Crystal; Space group; System; Method; Remark; Calculated Eg (direct) [eV]; lab value
trigonal ordered GaTe0.5Se0.25S0.25; P3m1; (0001) in-plane biaxial strain of -2.4%; PBEsol+D3(BJ); -; 0.303; -
Ba2CdAs2; Cmc21; -; revPBE; -; 0.640; -
Sr2HfPbO6; Fm-3m; at 3 GPa; DFT-PBEsol; -; 2.814; -
galena (PbS); Fm-3m; at 3 GPa; GW (G₀W₀@PBE); -; 0.543; PbS (rocksalt, Fm-3m) at ambient pressure: smallest direct gap = 0.41 eV (300 K)
elpasolite Cs2NaYCl6; -; -; PBE0@PBE; -; 7.433; -
β-TeO3; -; (0001) in-plane biaxial strain of -3%; HSE06@PBE; -; 2.740; -
WMo3Se8; Pmm2; -0.75% biaxial strain in the (010) plane; HSE06@PBE; -; 1.539; -
SrNb2O6; P4/mmm; +2.25% biaxial strain in the (001) plane, other dimensions held; DFT-r2SCAN; -; 2.557; unstrained SrNb2O6 (P21/c): band gap = 4.18 eV (powder, UV-vis diffuse reflectance absorption edge)
monoclinic Si2CO6; C2; ε_[010] = -2%, uniaxial; DFT-r2SCAN; -; 7.046; -
trigonal Zr2N2S; P-3m1; -; HSE06@PBE; -; 2.787; -
orthorhombic HfGeO4; Cmmm; (001) in-plane biaxial strain of -3%; DFT-PBE; -; 1.950; -
hexagonal Ga2Se3; P6_122; P = 6 GPa; HSE06@PBE; -; 2.099; Ga2Se3 (α, sphalerite, F-43m) at ambient pressure: smallest direct gap = 2.1 eV
tetragonal CaAl2HfO6; I-42m; -; WC; -; 3.094; -
tetragonal CsRbSnBr2Cl4; I-4m2; -; GLLB-SC; -; 3.979; -
monoclinic Li2TeO3; Cc; (100) in-plane biaxial strain of +1%, no out-of-plane cell relaxation; DFT (LDA); -; 3.073; -
orthorhombic ordered Zr0.25Ti0.75O2; Immm; (001) in-plane biaxial strain of +1%; GFN1-xTB (tight binding); -; 1.632; -
trigonal InGa5P5As; P3m1; ε_[0001] = +1%, uniaxial; HSE06@PBE; -; 1.406; -
orthorhombic BaTiO3; Amm2; -; DFT-r2SCAN; -; 3.097; BaTiO3 (tetragonal, P4mm): smallest direct gap = 3.05 eV (single crystal, 298 K, from k^2 extrapolation, optical absorption edge)
hexagonal SnO2; P6_222; -; HSE06@PBE; -; 3.553; SnO2 (P42/mnm): band gap = 3.6 eV (bulk)
tetragonal ordered W0.5Mo0.5O3; P4/mmm; P = 3 GPa; HSE06@PBE; -; 1.810; -
LaYN2; C2/m; -; DFT-r2SCAN; -; 0.533; -
hexagonal BaBe3O4; P-62c; lattice fixed to that of SrBe3O4; DFT-r2SCAN; -; 5.044; -
rhombohedral ZnGeN2; R3m; (0001) in-plane biaxial strain of -1.6%; TASK; doubtful: the gap is so narrow that the bands may be crossed or inverted; 0.141; unstrained ZnGeN2 (Pna21): band gap = 3.4 eV (photoluminescence)
BaMgHfTiO6; Pmmm; -; WC; -; 2.325; -
tetragonal Sn2InTaO6; P4/mmm; -; HSE06@PBE; -; 2.812; -
trigonal ordered Cd0.5Zn0.5Te; P3m1; -; HSE06@PBE; -; 1.611; -
orthorhombic TiSn3O8; Immm; uniaxially strained by -4.5% along [100], zero transverse strain; HSEsol; -; 3.849; -
ScAlN2; P4/mmm; +1.6% biaxial strain in the (110) plane; HSE03; -; 1.620; -
trigonal Al2MoO6; P-31m; -; DFT-r2SCAN; -; 2.432; -
cubic NaBaZrTaO6; F-43m; -; DFT-r2SCAN; -; 3.282; -
ZrS2; I41/amd; -; PBE+D3(BJ); -; 0.534; -
zinc-blende ZnS; F-43m; at 6 GPa; HSE06@PBE; -; 3.521; ZnS (zinc blende, F-43m) at ambient pressure: band gap = 3.7 eV